C4H5N3O2 (P1), at 2 GPa
functional: r2SCAN+D3(BJ)
computed minimum vertical band gap: 2.327 eV

Si₂H₂Cl₄ (#14), uniaxial strain ∥ [001]: +1.5%
functional: r2SCAN+rVV10
computed minimum vertical band gap: 4.989 eV

CsAlCl₂Br₂ (#160)
functional: HSE06@PBE
computed minimum vertical band gap: 2.976 eV

In₅AlP₄As₂ (#156), +3% equibiaxial strain in (112̄0)
functional: HSE06 hybrid DFT
computed minimum vertical band gap: 0.516 eV
E_strained − E_unstrained: 19.13 meV/atom
mean in-plane stress σ_∥ (positive = tensile): 3.865 GPa

PbMg₅Se₆ (#12)
functional: M06-SX
computed minimum vertical band gap: 3.494 eV

Ga2SnGeO7 (Cm)
functional: r2SCANh
computed minimum vertical band gap: 3.622 eV

Ba₂TlSbO₆ (#225), -1.5% equibiaxial strain in (001)
functional: r2SCANh
computed minimum vertical band gap: 1.233 eV

BaHfV₂O₈ (#164)
functional: DD-r2SCANH
computed minimum vertical band gap: 5.721 eV

C₄H₅BrClN₃ (#2)
functional: HSE06+D3
computed minimum vertical band gap: 3.533 eV

2H-InAgO2 (P63/mmc)
functional: r2SCAN meta-GGA
computed minimum vertical band gap: 1.489 eV
expt.: InAgO2 (3-layer polytype, R-3m): smallest direct gap = 3.0 eV (powder, diffuse reflectance)

Pb₃ZnSe₂Te₂ (#166)
functional: M06-SX
computed minimum vertical band gap: 0.980 eV

Al₇NSb₆ (#119)
functional: mBEEF
computed minimum vertical band gap: 0.931 eV

C6H4S4 (P-1), at 1.5 GPa
functional: DSH
computed minimum vertical band gap: 3.420 eV

In₂Al₂PAs₃ (#35)
functional: DFT (PBEsol)
computed minimum vertical band gap: 0.815 eV

Ag₂ZnSnSTe₃ (#8), +2% equibiaxial strain in (001)
functional: mTASK
computed minimum vertical band gap: 0.355 eV

GeTiO3 (I4/m)
functional: vdW-DF-C09
computed minimum vertical band gap: 1.641 eV

Cd₂Ta₂O₇ (#12), in the Ca₂Ta₂O₇ lattice
functional: DFT (PBEsol)
computed minimum vertical band gap: 3.274 eV

C₆H₄BCl₃N₂Se (#12)
functional: HSE06+D3(BJ)
computed minimum vertical band gap: 2.525 eV
orientationally averaged effective hole mass (harmonic average): 2.338 m0

CdHgZn4S6 (P3m1)
functional: WC
computed minimum vertical band gap: 0.628 eV

Al₇P₄Sb₃ (#146), -3% equibiaxial strain in (112̄0)
functional: HSE06 hybrid DFT
computed minimum vertical band gap: 1.928 eV
orientationally averaged effective hole mass (harmonic average): 0.368 m0
E_strained − E_unstrained: 20.88 meV/atom
mean in-plane stress σ_∥ (positive = tensile): -4.737 GPa

PbCd2ZnSe4 (P1)
functional: HSE06 hybrid DFT
computed minimum vertical band gap: 2.256 eV

Mg₂ZnSe₂Te (#119), strained +1.12% in shear between [100] and [001]
functional: HSE06 hybrid DFT
computed minimum vertical band gap: 2.594 eV
E_strained − E_unstrained: 0.238 meV/atom
τ: 0.253 GPa

C₅H₄N₂O₂ (#11), uniaxial strain ∥ [010]: -3%
functional: HSE06+D3
computed minimum vertical band gap: 4.388 eV
E_strained − E_unstrained: 0.859 meV/atom
uniaxial stress σ (positive in tension): -0.754 GPa

In8AlGaP6Sb4 (C2), +4.5% shear strain between [100] and [010]
functional: HSE06 hybrid DFT
computed minimum vertical band gap: 0.562 eV
E_strained − E_unstrained: 6.974 meV/atom
τ: 1.773 GPa

C₈H₆Se₂ (#14), P = 2 GPa
functional: HSE06+D3
computed minimum vertical band gap: 3.294 eV
orientationally averaged effective hole mass (harmonic average): 1.900 m0

Rb₂SrF₂I₂ (#139)
functional: r2SCAN meta-GGA
computed minimum vertical band gap: 4.545 eV

AgLi₂InF₆ (#146), in the NaLi₂InF₆ lattice
functional: GW (G₀W₀@r2SCAN)
computed minimum vertical band gap: 5.566 eV

Cd₂Sn₂PSb₃ (#5), -1.2% equibiaxial strain in (001)
functional: HSE06 hybrid DFT
computed minimum vertical band gap: 0.299 eV

NaAgBaFeV₂O₈ (#156), +2% equibiaxial strain in (0001)
functional: TASK
remark: doubtful: a missing or small moment may come from starting with too little spin, or none
computed minimum vertical band gap: 1.580 eV

SO₂Cl₂ (#43)
functional: MGGAC
computed minimum vertical band gap: 4.926 eV

RbNa₅As₂ (#71), +1% (010) biaxial strain, out-of-plane dimension fixed
functional: PBE0
computed minimum vertical band gap: 0.918 eV

YGa₅AlN₇ (#160), in the YSc₅AlN₇ lattice
functional: DFT (PBEsol)
computed minimum vertical band gap: 0.533 eV